{"formula": "LiAlSe₂ (lithium aluminum selenide)", "sg": "I4̄2d", "case": "uniaxial strain ε = -2.4% along [100]", "xc": "HSE06", "calculated bandgap [eV]": 4.03, "expt.": "unstrained LiAlSe2 (Pna21): band gap = 3.6 eV (powder, optical band gap)"}
{"formula": "C10O10Tc2", "sg": "C2/c", "xc": "HSE12s", "calculated bandgap [eV]": 3.68}